According to r²SCAN+rVV10, Cd2PF (I41/amd, #141) has a mean atomic volume of 17.8 A^3/atom. As measured, NbTe2 (C2/m) has a volume of 26.20 Å³/atom (diffraction). At the r²SCAN+rVV10 level, monoclinic NbTe2 (C2/m, #12) shows a mean atomic volume of 26.6 A^3/atom.